Computed values

Cd2SeTe (P3m1); PBE+D3(BJ); average volume per atom 31.3 Å^3/atom
ZrCrN2 (P4/mmm), (001) in-plane biaxial strain of +2.25%; DFT (PBEsol); average volume per atom 10.9 Å^3/atom
lithium formate monohydrate (LiCH3O3); r2SCAN+rVV10; average volume per atom 9.2 Å^3/atom
Hg2SeTe (R3m); PBEsol+D3(BJ); average volume per atom 30.7 Å^3/atom
copper (Fm-3m); DFT (PBE); average volume per atom 12.2 Å^3/atom [experimental value: volume = 11.50 Å³/atom (diffraction)]
GaAl7P8 (Pm), -2% uniaxial deformation along [010]; PET-MAD-S 1.6 (machine-learned potential); average volume per atom 20.3 Å^3/atom
Ge3Si5 (R3m); DFT (PBE); average volume per atom 21.6 Å^3/atom
La2Co2AlAs (P4mm); PET-OMat-S (machine-learned potential); average volume per atom 21.3 Å^3/atom
HfIn (Pm-3m); DFT (PBE); average volume per atom 22.0 Å^3/atom
TiV3O8 (P2/m); PET-OMat-S (machine-learned potential); average volume per atom 10.4 Å^3/atom
cubic calcium ruthenium trioxide (Pm-3m); DFT (PBEsol); average volume per atom 11.6 Å^3/atom [experimental value: CaRuO3 (Pnma): volume = 11.29 Å³/atom (diffraction)]
Hg3SSeTe (P3m1), (0001) in-plane biaxial strain of -0.8%; DFT (PBE); average volume per atom 31.2 Å^3/atom
Gd2Au2GaP (P-6m2); PET-OMat-S (machine-learned potential); average volume per atom 21.6 Å^3/atom
BiSb3SeTe5 (Cm), (001) in-plane biaxial strain of -2%; rev-vdW-DF2 (remark: doubtful: it relaxed to a cell whose proportions differ from the given one's by over 8%); average volume per atom 31.7 Å^3/atom
PbSi3C2Ge2 (P3m1); GFN1-xTB (tight binding); average volume per atom 17.0 Å^3/atom
PbHg2SeTe2 (Imm2); DFT (r2SCAN); average volume per atom 37.1 Å^3/atom